Simulation summary

formula	symmetry	observed	functional	longitudinal wave velocity of the polycrystalline aggregate [km/s]	polycrystalline shear wave velocity [km/s]	Debye temperature derived from elastic moduli [K]
antiperovskite Co<sub>3</sub>ZnN	-	-	MACE-MPA-0 (machine-learned potential)	6.421	3.293	503.2
cubic CuO	Fm-3m	CuO (C2/c): Debye temperature 390 K (calorimetric, low-temperature heat capacity)	PET-OMat-S (machine-learned potential)	5.135	1.210	193.9